DFT results

## CaZrN₂O₈ (P3̄, no. 147)
MACE-MPA-0 (machine-learned potential) results
second-order elastic constant C11: 50.53 GPa
second-order elastic constant C12: 84.63 GPa
second-order elastic constant C13: 44.43 GPa
second-order elastic constant C33: 93.04 GPa
second-order elastic constant C44: -26.42 GPa

## TiMoMn₄ (F4̄3m, no. 216)
LAK results
remark: doubtful: the average over energy may be far from the value at the Fermi level itself, and can even change the other way
mean density of states in a window of roughly ±0.2 eV centred on E_F: 1.355 states/eV per atom

## WCo₄Al (F4̄3m, no. 216)
PBEsol results
second-order elastic constant C44: 126.9 GPa
ν_H: 0.313
longitudinal wave speed c_L in a polycrystal: 6.127 km/s
polycrystalline shear wave velocity: 3.194 km/s
Debye temperature from elastic constants: 471.8 K

## La₈Y₂Sb₂SeS₃ (C2/m, no. 12)
r²SCAN results
average nearest-neighbor distance at the 6-coordinate Y site: 3.466 Å

## V₆RuCo (Pm3̄, no. 200)
PBEsol results
ν_H: 0.306
longitudinal wave speed c_L in a polycrystal: 7.009 km/s
polycrystalline shear wave velocity: 3.706 km/s
Debye temperature from elastic constants: 529.5 K

## Zr₂AgNi₃In₂ (P4̄m2, no. 115)
r²SCAN results
mean density of states in a window of roughly ±0.2 eV centred on E_F: 0.632 states/eV per atom
G_Hill: 47.86 GPa
VRH-averaged elastic modulus E: 129.0 GPa
second-order elastic constant C11: 219.9 GPa
second-order elastic constant C12: 84.05 GPa
second-order elastic constant C13: 121.8 GPa

## BaAg₂CuF₈ (I4̄, no. 82), at 10 GPa
vdW-DF-C09 results
calculated band gap E_g: 0.00 eV

## OsIn₂ (Fddd, no. 70)
SOGGA11-X results
calculated minimum direct band gap: 2.816 eV

## InGa₃Al₂As₂Sb₄ (P1, no. 1)
HSE06 results
calculated minimum direct band gap: 1.017 eV

## rock-salt sodium fluoride (Fm3̄m, no. 225), +1.6% biaxial strain in the (001) plane, other dimensions held
PBEsol results
m_e*: 0.56 m_0

## FeZn₆ (Fm3̄m, no. 225), +2% biaxial strain in the (111) plane
PBEsol results
calculated band gap E_g: 0.00 eV

## Y₂SeO₆ (I4̄2m, no. 121), -3% biaxial strain in the (110) plane
LDA results
remark: doubtful
harmonic mean of the directional hole effective masses: 1.715 m_0

## AlB2-type titanium diboride
LDA results
formation energy from the elements: -1.18 eV per atom
expt.: formation enthalpy = -77.4 kcal/mol (298 K, oxygen bomb calorimetry)

## Cu₃AsCl₃ (Pm, no. 6)
HSE06 results
formation energy from the elements: -0.43 eV per atom

## KBa₂O₆I (R3̄, no. 148)
WC results
average volume per atom: 16.2 A^3/atom

## C₄H₁₀Cl₂N₁₀Zn (C2/c, no. 15), +1.2% biaxial strain in the (001) plane
HSE06+D3 results
lattice parameter a: 13.58 Å
unit cell dimension b: 9.845 Å
unit-cell parameter c: 10.91 Å
density: 1.834 g/cm3
nearest-neighbor distance averaged over all atoms: 1.248 Å
shortest Cl–neighbor distance in the first coordination shell: 2.276 Å
expt.: C4H10Cl2N10Zn (C2/c): a = 13.358, b = 9.694, c = 10.999 Å (single crystal, 120 K, single-crystal X-ray diffraction, on the paper's own axes)

## BaIn2B2O7 (Cmcm), on the lattice of BaGa2B2O7
PBEsol results
m_e*: 0.41 m_0

## Pt₂Pd₃ (I4/mmm, no. 139)
EAM (force field) results
average volume per atom: 14.7 A^3/atom

## Pd₂Co₃Ni₂ (R3m, no. 160), -2% biaxial strain in the (11-20) plane
MACE-MPA-0 (machine-learned potential) results
average volume per atom: 12.2 A^3/atom

## SrPb₂Br₆ (R3̄m, no. 166)
r²SCAN results
m_e*: 0.48 m_0

## Pd2CuSn (P4/mmm)
rMS-RPBEl results
average volume per atom: 15.3 A^3/atom

## CdTi₂Mo (P4/mmm, no. 123)
PET-MAD-S 1.6 (machine-learned potential) results
bulk modulus B: 112 GPa

## In₄Al₃Sb₂As₅ (R3m, no. 160)
PBEsol results
average volume per atom: 27.7 A^3/atom

## C₄H₁₂Br₆O₄Ta₂ (P1̄, no. 2)
r2SCAN+D3(BJ)-ATM+SOC results
calculated minimum direct band gap: 2.830 eV